Computed values

HgCdSTe (space group R3m, no. 160), at 2 gigapascals by SCAN => theoretical band gap 0.00 eV
MgZnO2 (space group P4/mmm, no. 123), under uniaxial strain of -1.5% in the [110] direction by PBEsol => theoretical band gap 1.55 eV [measured: Mg0.5Zn0.5O (alloy): band gap = 4.5 eV (film)]
ScAl3C3 (space group P63/mmc, no. 194) by HSE06 => theoretical band gap 0.73 eV
bcc tungsten, -1.5% isotropic strain within the (110) plane by PBE => theoretical band gap 0.00 eV [measured: unstrained W (Im-3m): band gap = 0 eV (a metal, no gap)]
zinc-blende CdS (space group F-43m) by HSE06 => theoretical band gap 2.18 eV [measured: band gap = 2.4 eV (sphalerite)]
InLiO (space group P4/mmm, no. 123), at 7.5 gigapascals by PW91 => theoretical band gap 0.00 eV
Rb5Cl4I (space group P4/mmm, no. 123), at 1.5 gigapascals by r²SCANh => theoretical band gap 5.31 eV
B2 cesium iodide by SCAN => theoretical band gap 4.48 eV [measured: band gap = 6.2 eV]